First-principles data

orthorhombic BiLiO3 (Pccn) by r2SCAN+rVV10 → bulk modulus 103 GPa
TcBO4 (I41/amd) by DFT (r2SCAN) → bulk modulus 242 GPa
orthorhombic MoV2O8 (Pmn21), non-spin-polarized by r2SCAN+rVV10 → bulk modulus 91 GPa
ThScAu2InSn (I-4) by DFT (r2SCAN) → bulk modulus 95 GPa
orthorhombic ordered ZnSe0.5S0.5 (Pca21) by r2SCAN+rVV10 → bulk modulus 74 GPa
rhombohedral C5N (R-3c) by r2SCAN+rVV10 → bulk modulus 118 GPa
trigonal Mn3Ta2Ge (P-3m1) by DFT (r2SCAN) → bulk modulus 241 GPa
Zr3TaMo2B2N4 (Amm2) by DFT (r2SCAN) → bulk modulus 293 GPa
TiCrB3 (Cmcm) by DFT (r2SCAN) → bulk modulus 205 GPa
cubic Al4BeCu22 (F-43m) by DFT (r2SCAN) → bulk modulus 152 GPa
monoclinic RuCaSiO5 (C2/c) by DFT (r2SCAN) → bulk modulus 137 GPa
cubic YBO3 (Pm-3m) by DFT (r2SCAN) → bulk modulus 264 GPa [lab value: YBO3 (monoclinic pseudo-vaterite, C2/c): bulk modulus 164 GPa (high-pressure powder XRD)]
orthorhombic PtPd2Co2Fe (Cmmm) by DFT (r2SCAN) → bulk modulus 188 GPa
triclinic ReW2CrSrNa3O12 (P1) by r2SCAN+U → bulk modulus 156 GPa
Ti4CrMnInAl (P4/mmm) by DFT (r2SCAN) → bulk modulus 123 GPa
tetragonal VTi2CN2 (I4/mmm), non-spin-polarized by DFT (r2SCAN) → bulk modulus 296 GPa
trigonal Ru2MnO6 (P-31m) by r2SCAN+U → bulk modulus 115 GPa
rhombohedral SnCoO3 (R3c) by DFT (r2SCAN) → bulk modulus 194 GPa
HP-Bi2O3 by DFT (r2SCAN) → bulk modulus 42 GPa [lab value: bulk modulus 32.8 GPa (equation of state from high-pressure diffraction)]
MgSO3·5H2O (P1) by r2SCAN+rVV10 → bulk modulus 33 GPa
cubic Ni2Tl2O7 (Fd-3m) by DFT (r2SCAN) → bulk modulus 206 GPa
monoclinic Ti2Mg6O9 (C2/m) by r2SCAN+U → bulk modulus 165 GPa
hexagonal RbBC7 (P-6m2) by r2SCAN+rVV10 → bulk modulus 106 GPa
trigonal Ge2TeO6 (P-31m) by DFT (r2SCAN) → bulk modulus 203 GPa